Computed values

1. GeRhY(1 0 1) slab [No. 62], terminated by Y2Ge over Rh: r²SCAN mean in-plane tensile surface stress 0.9 N/m
2. Co2Pt3(1 0 5) slab [No. 139], terminated by Co2Pt3 over Co2Pt3: r²SCAN Pt surface-atom displacement along the outward normal, referenced to the slab center 0.00 Å, Co surface-atom displacement along the outward normal, referenced to the slab center -0.07 Å
3. CoPSe [No. 61], I substituting for Se: r2SCAN with HSE06 band edges (remark: further charges may be stable) (0/+1) level relative to the valence band maximum 1.43 eV, (0/+1) level's depth below the conduction band minimum 0.04 eV
4. AlSe5Sr2Tb [No. 36], vacancy on the Tb sublattice: r2SCAN+rVV10 with HSE06 band edges (remark: further charges may be stable; 4f levels left out) (+2/+3) level relative to the valence band maximum 0.23 eV, (+2/+3) level's depth below the conduction band minimum 2.23 eV, (+1/+2) level relative to the valence band maximum 0.23 eV, (+1/+2) level's depth below the conduction band minimum 2.23 eV, (−2/+1) level relative to the valence band maximum 0.94 eV, (−2/+1) level's depth below the conduction band minimum 1.52 eV
5. Ag2BeGeSe4 [No. 82], antisite Ge on the Se sublattice: r2SCAN with HSE06 band edges ZPL for capture of a valence-band hole (initial charge state -1) 1.14 eV, d_FC (hole capture, initial charge state -1) 0.14 eV, mean phonon energy ħω for hole capture at q = -1 28 meV, lower limit on the Huang–Rhys factor for hole capture by a center of charge -1 5.0, classical hole capture barrier (q = -1) 1.78 eV, PL band maximum ħω_max for radiative capture of a VBM hole in charge state -1 1.00 eV
6. half-Heusler HfPdSn [F-43m], (111) surface, ending in Sn over Pd, from the bulk band edges: r²SCAN ionization energy 4.3 eV
7. AgBa2Sb [No. 225], Ge substituting for Sb, in the growth that favours it most: r2SCAN+rVV10 with HSE06 band edges formation energy (charge 0, Fermi level at VBM) 0.56 eV, formation energy (charge -1, Fermi level at VBM) 0.56 eV
8. Ca2NiRhSn4(0 0 1) slab [No. 38], terminated by Ca over 2 Sn and Ni: r²SCAN electron work function 2.9 eV
9. As2Mg3 [No. 206], C substituting for As, site 8a at 0 0 0, in the growth that favours it most: r2SCAN with HSE06 band edges (remark: further charges may be stable) formation energy for E_F in the middle of the band gap 1.55 eV
10. Al4C2SSe [No. 82], vacancy on the Se sublattice: r2SCAN with HSE06 band edges (remark: further charges may be stable) luminescence band width at 300 K for capture of a hole by the defect with charge +1 0.46 eV
11. HfZrO4 [Pc], Sr on Hf's site next to W on Hf's site, an ordered alloy: PBE0 (remark: some electrons of Sr_Hf–W_Hf(-6) may be the host's own; Sr_Hf–W_Hf(-6) may not be converged; some electrons of W_Hf(-4) may be the host's own) association energy for Sr_Hf′′ + W_Hf′′′′ -> (Sr_Hf-W_Hf)′′′′′′ (positive if bound) -0.58 eV
12. N2OSi2 [No. 36], Al substituting for Si: DD-RSH-CAM (remark: further charges may be stable) zero-phonon line for electron capture in charge state 0 6.22 eV, relaxation energy E_rel (electron capture, initial charge 0) 1.27 eV, mean phonon energy of the q → q − 1 electron-capture transition with q = 0 96 meV, Huang–Rhys factor S (lower bound, electron capture, q = 0) 13.2, classical ΔE_b for nonradiative electron capture at charge 0 4.82 eV, free-to-bound emission peak (radiative electron capture, initial q = 0) 4.95 eV
13. 1T-S2Ta(0001) slab [No. 164], terminated by S over Ta: r2SCAN+rVV10 electron work function 5.2 eV [expt.: S2Ta (P-3m1): work function 5.2 eV]
14. CaS3O10 [P21/c], N on O's site, site 4e at 0.18 0.65 0.35: r2SCAN with HSE06 band edges (0/+1) level relative to the valence band maximum 0.24 eV, (0/+1) level's depth below the conduction band minimum 7.04 eV, (−1/0) level relative to the valence band maximum 2.30 eV, (−1/0) level's depth below the conduction band minimum 4.98 eV
15. 15R-CSi, Ti substituting for Si, site 3a at 0 0 0.27, in the growth that favours it most: r2SCAN with HSE06 band edges formation energy (charge 0, Fermi level at VBM) 2.37 eV, formation energy (charge -1, Fermi level at VBM) 5.54 eV, formation energy (charge -2, Fermi level at VBM) 9.07 eV
16. F4PdSr(1 1 2) slab [No. 140], terminated by F over 2 F, from the bulk band edges: r²SCAN conduction band minimum below the vacuum level 5.1 eV
17. Ca0.25Y0.75Mn2Ge2 [No. 139], disordered solid solution: r²SCAN V/N 18 Å³ per atom
18. cubic BAs [F-43m], As on B's site next to interstitial H: HSE06 net magnetic moment of the defect with charge +1 0 μB, net magnetic moment of the defect with charge 0 1 μB, net magnetic moment of the defect with charge -1 0 μB
19. In2S2Se2Zn [No. 1], Mg substituting for In, site 1a at 0.5 0.49 0.0: r2SCAN+rVV10 with HSE06 band edges (remark: further charges may be stable) 300 K emission peak width (FWHM) for capture of a CBM electron by the 0 charge state 0.38 eV
20. C3OTi4(1 1 0) slab [No. 65], terminated by half a layer of CO over 2 Ti: r²SCAN surface energy γ 2.9 J/m²
21. LaNiSn [No. 62], neutral vacancy on the Sn sublattice, Sn-rich: r²SCAN E_form 2.4 eV
22. BaP2Pd2Sr(10-10) slab [No. 164], terminated by half a layer of BaSr over PdP: r²SCAN Sr surface-atom displacement along the outward normal, referenced to the slab center -0.31 Å, Ba surface-atom displacement along the outward normal, referenced to the slab center -0.13 Å
23. hexagonal BN, interstitial Be (Be_i) diffusion, q = +2: HSE06 migration barrier within the (0 0 1) plane 0.34 eV
24. C3H3F3NNaO3S(1 0 0) slab [No. 62], terminated by HF over 2 F: r2SCAN+rVV10 energy per unit area to cleave the crystal 9.5 meV/Å², mean in-plane tensile surface stress 0.0 N/m